DFT results

Crystal & Symmetry & Case & Method & Remark & Result & experimental value \\
\hline
Nb2Ru & I4/mcm & - & r2SCAN+rVV10 & - & density of states within about 0.2 eV of the Fermi level 0.977 states/eV per atom & - \\
K2AgLiTeSe & I212121 & - & HSE & - & lowest optical phonon at the zone centre (negative if imaginary) 48.07 cm⁻¹ & - \\
Si5C & P-6m2 & under uniaxial strain of -3% in the [1-100] direction & GGA-PBEsol & without LO-TO splitting & highest zone-center phonon 718 cm⁻¹ & - \\
CsKZrF6 & P312 & - & GGA-PBEsol & - & static dielectric constant 6.3 & - \\
Au2ZnSiS4 & Pmn21 & biaxially strained by -3.6% in the (001) plane, cell otherwise fixed & HSE & - & mean distance to the nearest neighbour 2.212 Å; shortest distance from S to its first shell of neighbours 2.120 Å; longest distance from S to its first shell of neighbours 2.460 Å & - \\
In3AlNSb3 & Amm2 & - & r²SCAN & - & longest distance from In to its first shell of neighbours 2.393 Å & - \\
Mg2GaSn & I4/mmm & fixed Mg2AlSn cell & r2SCAN+D3(BJ) & - & density of states within about 0.2 eV of the Fermi level 0.359 states/eV per atom; mean Fermi velocity 13.52 10⁵ m/s & - \\
MgLu3N & Pm-3m & - & TM & - & volume 21.1 Å³ per atom & - \\
RbNa4CuO2Se & P4/mmm & - & r²SCAN & - & formation energy -1.20 eV per atom & - \\
Ta4NbW & C2/m & -1.6% biaxial strain parallel to (010) & HSE & - & calculated band gap 0.00 eV & - \\
Ra4TeSeF4 & Cmmm & - & SOGGA & - & bulk modulus 42 GPa & - \\
SrPtWO6 & P312 & - & HSE & - & volume 14.1 Å³ per atom & - \\
Sn3AuN & Pm-3m & - & GGA-PBEsol & - & bulk modulus 76 GPa & - \\
GdSc3In2N6 & P3m1 & - & GGA-PBEsol & - & volume 12.2 Å³ per atom & - \\
Ti2TaVGe2 & P-4m2 & on the lattice of Ti2ZrVGe2 & LDA & - & density of states within about 0.2 eV of the Fermi level 0.555 states/eV per atom & - \\
Sn3As2SeS5 & P1 & -0.5% biaxial strain parallel to (010) & GGA-PBEsol & without LO-TO splitting & highest zone-center phonon 344 cm⁻¹ & - \\
Si7C & Pmm2 & -1.6% uniaxial strain along [100] & GGA-PBEsol & - & volume 17.0 Å³ per atom & - \\
ScTi2InC & P4/mmm & - & N12 & without LO-TO splitting & highest zone-center phonon 643 cm⁻¹ & - \\
Ag2InGaSe2Te2 & C2 & +3% biaxial strain in the (001) plane & r²SCAN & - & volume 30.3 Å³ per atom & - \\
Pt7Au & Fm-3m & - & GFN1-xTB (tight binding) & - & lowest optical phonon at the zone centre (negative if imaginary) 77.49 cm⁻¹ & - \\
NbRh & P4/mmm & biaxially strained by +1.6% in the (100) plane, cell otherwise fixed & GGA-PBEsol & - & density of states within about 0.2 eV of the Fermi level 0.848 states/eV per atom; mean Fermi velocity 5.949 10⁵ m/s; energy relative to the unstrained cell 13.41 meV/atom; mean in-plane stress, positive in tension 8.497 GPa & - \\
alpha-rhombohedral elemental boron & - & +1.5% [11-20] uniaxial strain, lateral dimensions fixed & GGA-PBEsol & - & energy relative to the unstrained cell 2.174 meV/atom; uniaxial stress, positive in tension 6.523 GPa & - \\
NbRhPb & F-43m & - & WC & - & calculated band gap 0.81 eV & - \\
wurtzite-derived Mg2PN3 & - & +2% biaxial strain parallel to (100) & TM & - & volume 11.0 Å³ per atom & unstrained Mg2PN3 (Cmc21): volume 10.87 Å³/atom (diffraction) \\